Within r2SCAN+rVV10, InAsSe (Pnma) is found to have a volume of 26.8 Å³/atom.
Cr3C2 (Pnma) was studied in r2SCAN meta-GGA, where its volume equals 8.9 Å³/atom. Experimentally, it has a volume of 8.98 Å³/atom (diffraction).
CuHg2BS4 (I-4) was studied in r2SCAN+rVV10, where its shear modulus equals 29 GPa and its Young's modulus equals 78 GPa.
Within r2SCAN+rVV10, cadmium cobaltite (Fd3̄m) is found to have a bulk modulus of 216 GPa.